Computed values

mBJ run on In3AlAs4 (space group Cm), -0.5% biaxial strain in the (001) plane finished: theoretical smallest direct gap = 1.069 eV
GLLB-SC run on MoSeTe (space group P6₃mc), ε_biax = -1.6% in the (0001) plane finished: theoretical E_gap = 0.99 eV
LDA run on LaBiFe2O6 (space group R3) (remark: doubtful) finished: hole eff. mass (directional harmonic avg.) = 3.128 m_0
PBE run on TiTaMo₄ (space group P2/m), ε_biax = +1.5% in the (001) plane finished: theoretical E_gap = 0.00 eV
PBE run on Pt₂PdNiSi₄ (space group Pm), pressurized to 16 GPa finished: largest Pt–ligand distance in the first coordination shell = 2.808 Å, volume strain ε_V = -7.574 %
LDA run on half-Heusler YPtBi, +1.6% axial strain in the [001] direction finished: strain energy = 2.321 meV/atom, axial stress under uniaxial loading (tensile positive) = 1.926 GPa
r²SCAN run on Mn₅CrO₈ (space group P1) finished: theoretical lowest unoccupied minus highest occupied band energy on the Brillouin-zone sampling grid (can exceed the band gap, 0 if smaller than 0.1 eV) = 0.69 eV
PBEsol run on Mn2TeSe (space group R-3m) finished: max. atomic spin moment m_s = 3.990 μB
PBE run on GaAlSb₂ (space group F-43m) (remark: doubtful: it includes the strain energy of another functional's geometry) finished: E_f = -0.16 eV per atom
PBE run on β-Sn₃N₄, +3% axial strain in the [0001] direction finished: strain energy = 9.254 meV/atom, axial stress under uniaxial loading (tensile positive) = 5.758 GPa
SevenNet-0+D3(BJ) (machine-learned potential) run on Sc₂InGaO₆ (space group P-6m2) finished: bulk modulus K = 167 GPa
SevenNet-l3i5 (machine-learned potential) run on WGeSi (space group Cm), +1.2% axial strain in the [100] direction finished: cell volume per atom = 14.6 Å3/atom
r²SCAN run on alpha-WB (space group I4₁/amd), ε_biax = -0.8% in the (001) plane finished: N(E) within ~0.2 eV of E_F = 0.282 states/eV per atom, strain energy = 2.740 meV/atom, mean in-plane stress (negative in compression) = -5.101 GPa
mBJ run on monoclinic AgSbS₂ (space group C2/c) finished: CBM effective mass = 0.75 m_0
PBE run on In₂SbAs (space group P-4m2), ordering with P-4m2 symmetry, 22% of pairs unlike finished: E_f = -0.17 eV per atom
PBE run on fluorite-type NiSi₂, ε_biax = -2% in the (111) plane finished: cell volume per atom = 13.1 Å3/atom [measured: unstrained NiSi2 (Fm-3m): volume = 13.17 Å³/atom (diffraction)]
HSE06 run on AgAuI₂ (space group P3m1) finished: theoretical E_gap = 1.30 eV
PBE run on FeCo₂Ni (space group Cmmm), ε_biax = -0.5% in the (001) plane finished: largest Fe–ligand distance in the first coordination shell = 2.501 Å, strain perpendicular to the (001) plane = 0.414 %
PBEsol run on InAl₂P₃ (space group Imm2) finished: cell volume per atom = 21.9 Å3/atom
MACE-MPA-0+D3(BJ) (machine-learned potential) run on GaAl2B2As5 (space group Imm2), -2% uniaxial strain along [100] finished: strain energy = 2.345 meV/atom, axial stress under uniaxial loading (tensile positive) = -1.967 GPa
optB88-vdW run on corundum-type In₂O₃ (space group R-3c) (remark: doubtful: it includes the strain energy of another functional's geometry) finished: relative energy vs. the Ia-3 polymorph = 20.87 meV/atom
SevenNet-0 (machine-learned potential) run on PbSrTi2O6 (space group Fm-3m) finished: E_f = -2.75 eV per atom
PBE run on SnTi₅N₈ (space group R-3m) finished: cell volume per atom = 11.5 Å3/atom
r²SCAN run on Cd₂Sn₂S₃Te (space group Pmmm) finished: lattice parameter along the a axis = 4.059 Å, b lattice parameter = 5.880 Å, c = 8.138 Å, D_calc = 5.865 g cm⁻³, average nearest-neighbor distance = 2.833 Å
LDA run on MgZn₄O₅ (space group I-4m2) finished: CBM effective mass = 0.19 m_0
SevenNet-0 (machine-learned potential) run on SiGe (space group P-6m2), pressurized to 2 GPa finished: cell volume per atom = 21.4 Å3/atom
GLLB-SC run on SnSi₂Ge₃ (space group Imm2), -2% axial strain in the [010] direction finished: theoretical E_gap = 0.64 eV
PBEsol run on VNbO₄ (space group Cmmm) finished: N(E) within ~0.2 eV of E_F = 0.556 states/eV per atom, electron spin polarization in an energy window around E_F = 83.03 %, max. atomic spin moment m_s = 1.488 μB
PBE+D3(BJ) run on InGa₃Te₄ (space group P3m1), +0.5% axial strain in the [1-100] direction finished: cell volume per atom = 31.1 Å3/atom
rev-vdW-DF2 run on SnReSe₄ (space group P2/m) finished: E_f = -0.18 eV per atom
PBEsol run on Re₂CoGa (space group Fm-3m) (remark: doubtful) finished: average Fermi velocity = 2.339 10⁵ m/s
PBEsol run on In₂GaSbAs₂ (space group P3m1) finished: E_f = -0.12 eV per atom